tetragonal BaCa2PAs (space group P4mm) by PBE (remark: doubtful) => harmonic average of the effective mass of holes over crystal directions 1.538 m₀
tetragonal SiPb (space group I-4m2) by PET-OMat-S (machine-learned potential) => enthalpy of formation 0.57 eV/atom
WZ gallium arsenide, -1.2% equibiaxial strain in (0001) by LDA => lowest zone-center optical phonon frequency (negative if imaginary) 56.21 cm^-1
Hg2SSe (space group P3m1), -2.25% biaxial strain in the (0001) plane by PBEsol => average volume per atom 26.6 A^3/atom
trigonal tellurium by PBE => average volume per atom 34.6 A^3/atom [measured: volume = 34.00 Å³/atom (diffraction)]
orthorhombic KNdVO4 (space group Pbcm) by PBE+U => average volume per atom 14.2 A^3/atom
Cu2ZnSnO4 (space group P-3m1), at 4 GPa by SevenNet-l3i5 (machine-learned potential) => average volume per atom 13.2 A^3/atom
YTe (space group P-6m2), +2.25% biaxial strain in the (0001) plane by SCAN => D(E) averaged from about 0.2 eV below to about 0.2 eV above EF 1.343 states/eV per atom, average electron speed at the Fermi level 2.730 10⁵ m/s, total energy per atom referenced to zero strain 9.375 meV atom⁻¹, mean in-plane normal stress in the tension-positive convention 2.297 GPa
monoclinic SrLa2HfO6 (space group P21/c), sheared by +3.6% between the [001] and [010] axes by MACE-MPA-0 (machine-learned potential) => total energy per atom referenced to zero strain 3.078 meV atom⁻¹, σ_shear 1.770 GPa
trigonal ordered In0.5Al0.5Sb (space group P3m1) by PBEsol => lattice parameter along the a axis 4.487 Å, cell length c 21.94 Å, crystallographic density Dx 5.017 g/cm^3, average distance from each atom to its closest neighbor 2.713 Å, shortest In nearest-neighbor distance 2.782 Å
hexagonal cadmium telluride (CdTe) (space group P63/mmc) by PBEsol => D(E) averaged from about 0.2 eV below to about 0.2 eV above EF 0.217 states/eV per atom, average electron speed at the Fermi level 4.857 10⁵ m/s
cubic zirconia (space group Fm-3m), P = 12 GPa by LDA => lowest zone-center optical phonon frequency (negative if imaginary) 312.7 cm^-1
rhombohedral KVS2 (space group R3m) by PBEsol => crystallographic density Dx 3.218 g/cm^3, average distance from each atom to its closest neighbor 2.592 Å, lattice parameter along the a axis 3.594 Å, cell length c 21.33 Å, mean bond length between the S site and its 3 nearest neighbours 2.444 Å
tetragonal TiVO4 (space group I-4m2), P = 4 GPa by PBE => average volume per atom 11.1 A^3/atom
rhombohedral ordered Ge0.25Si0.75 (space group R3m), +1.2% equibiaxial strain in (0001) by PBEsol => ε⊥ (normal to the (0001) plane) -0.515 %
rhombohedral PbZnSe2 (space group R3m) by PET-OMat-S (machine-learned potential) => lowest zone-center optical phonon frequency (negative if imaginary) 25.14 cm^-1